Calculated properties

Task: estimate the hybrid DFT (HSE06) result for a two-dimensional (2D) nanosheet of CdCl<sub>2</sub> (+0.8% biaxial strain in its plane).
Answer: calculated smallest direct gap 5.238 eV

Q: What does PBE+D3(BJ) give for Ca<sub>3</sub>PBi [Pm-3m]?
A: The calculated smallest direct gap is 0.176 eV.

Task: estimate the HSE06@PBE result for SnGeO<sub>2</sub> [P4/nmm] (+0.75% biaxial strain in the (001) plane).
Answer: calculated smallest direct gap 2.638 eV

When Ta2O5 (Amm2) is measured, the band gap is 4.0 eV (powder, diffuse reflectance).
Task: estimate the GLLB-SC result for B-Ta<sub>2</sub>O<sub>5</sub>.
Answer: calculated smallest direct gap 5.803 eV

Q: What does WC give for K<sub>2</sub>HgO<sub>2</sub> [I4/mmm] (+1% uniaxial strain along [110])?
A: The calculated smallest direct gap is 2.233 eV.

Task: estimate the hybrid DFT (HSE06) result for HgZnAsI [P3m1].
Answer: calculated smallest direct gap 0.566 eV

Q: What does HSE06@PBE give for LaYAl<sub>2</sub>O<sub>6</sub> [I-42m] (-1.2% uniaxial strain along [100])?
A: The calculated smallest direct gap is 5.384 eV.

Task: estimate the rVV10 result for InGaSSe [P-6m2] (+2% biaxial strain in the (0001) plane, other dimensions held).
Answer: calculated smallest direct gap 0.194 eV

Measurements on unstrained PbSe (rocksalt, Fm-3m) find a smallest direct gap of 0.29 eV (300 K, direct).
Task: estimate the GW (G0W0@PBE) result for rock salt PbSe [Fm-3m] (-0.8% biaxial strain in the (001) plane).
Answer: calculated smallest direct gap 0.730 eV

Task: estimate the HSE06@PBE result for SnSiO<sub>4</sub> [P6<sub>3</sub>].
Answer: calculated smallest direct gap 4.994 eV

Task: estimate the PBE0@PBE result for RbSbF<sub>6</sub> [R-3].
Answer: calculated smallest direct gap 8.268 eV

Task: estimate the r2SCAN+rVV10 result for SnAl2HfO6 [P4/mmm].
Answer: calculated smallest direct gap 2.525 eV

Task: estimate the HSE06@PBE result for hexagonal La<sub>2</sub>O<sub>2</sub>S (+6.75% shear strain between [11-20] and [1-100]).
Answer: calculated smallest direct gap 4.674 eV

Q: What does DFT (LDA) give for GaAlN<sub>2</sub> [Pmc2<sub>1</sub>]?
A: The calculated smallest direct gap is 3.047 eV.

Q: What does PBEsol0 give for LiScO<sub>2</sub> [P-6m2]?
A: The calculated smallest direct gap is 5.392 eV.

Task: estimate the DFT (PBE) result for a two-dimensional (2D) nanosheet of W<sub>2</sub>Mo<sub>2</sub>Se<sub>3</sub>STe<sub>4</sub>.
Answer: calculated smallest direct gap 1.315 eV

Task: estimate the DFT (LDA) result for K<sub>3</sub>Cl<sub>2</sub>I [P-6m2] (at 4 GPa).
Answer: calculated smallest direct gap 3.208 eV

Task: estimate the r2SCAN+rVV10 result for trigonal Ge<sub>2</sub>Bi<sub>2</sub>Te<sub>5</sub> (-1.5% biaxial strain in the (0001) plane, other dimensions held).
Answer: calculated smallest direct gap 0.672 eV

Task: estimate the hybrid DFT (HSE06) result for half-Heusler LuNiBi (-1.5% biaxial strain in the (001) plane).
Answer: calculated smallest direct gap 1.125 eV

Experimentally, unstrained ZnTe (F-43m) has a band gap of 2.26 eV.
Q: What does PBE0@PBE give for sphalerite ZnTe (-3% biaxial strain in the (110) plane, other dimensions held)?
A: The calculated smallest direct gap is 2.834 eV.

Measurements on unstrained CrO3 (Ama2) find a band gap of 2.0 eV.
Q: What does hybrid DFT (HSE06) give for CrO<sub>3</sub> [Ama2] (+1.5% uniaxial strain along [001]) (remark: doubtful: the step to a band edge, which was taken from another method's bands, may not hold here)?
A: The calculated smallest direct gap is 3.341 eV.

Q: What does WC give for Sc<sub>3</sub>Ga<sub>2</sub>AlN<sub>6</sub> [P3m1] (+1.5% biaxial strain in the (0001) plane)?
A: The calculated smallest direct gap is 2.374 eV.

Experimentally, CdTe (P63mc) has a band gap of 1.47 eV (film, UV-Vis absorption).
Q: What does HSE06@PBE give for hexagonal CdTe (+2% biaxial strain in the (0001) plane)?
A: The calculated smallest direct gap is 1.173 eV.

Q: What does DFT (LDA) give for Y2ScInN4 [R3m] (-1.5% biaxial strain in the (0001) plane)?
A: The calculated smallest direct gap is 1.276 eV.

As measured, GaAl2N3 (alloy, P63mc) has a band gap of 4.87 eV (film, optical transmittance and reflectance).
Task: estimate the DFT (PBE) result for GaAl<sub>2</sub>N<sub>3</sub> [P3m1] (+3% biaxial strain in the (0001) plane, other dimensions held).
Answer: calculated smallest direct gap 2.472 eV

Q: What does HSE06+D3(BJ) give for Bi2TeI [R-3m] (-3.6% biaxial strain in the (0001) plane)?
A: The calculated smallest direct gap is 0.286 eV.

Task: estimate the HSEsol result for Ca<sub>2</sub>OF<sub>2</sub> [Cmmm].
Answer: calculated smallest direct gap 4.793 eV

When SrTiO3 (Pm-3m) at ambient pressure is measured, the smallest direct gap is 3.74 eV (photoelectrolysis quantum efficiency).
Q: What does PBEsol0 give for cubic SrTiO3 [Pm-3m] (at 1.5 GPa)?
A: The calculated smallest direct gap is 4.324 eV.

Experimentally, TiO2 (anatase, I41/amd) has a smallest direct gap of 3.5 eV.
Task: estimate the DFT (LDA) result for cubic TiO<sub>2</sub> [Fm-3m].
Answer: calculated smallest direct gap 1.755 eV

Task: estimate the hybrid DFT (HSE06) result for HfZr<sub>2</sub>TiO<sub>8</sub> [I-4].
Answer: calculated smallest direct gap 5.196 eV

Q: What does DFT (PBE) give for SrPbHf2Se6 [Amm2]?
A: The calculated smallest direct gap is 0.537 eV.

In the lab, PbS (Fm-3m) shows a smallest direct gap of 0.41 eV (rocksalt, 300 K).
Q: What does DFT (PBE) give for rock salt PbS?
A: The calculated smallest direct gap is 0.503 eV.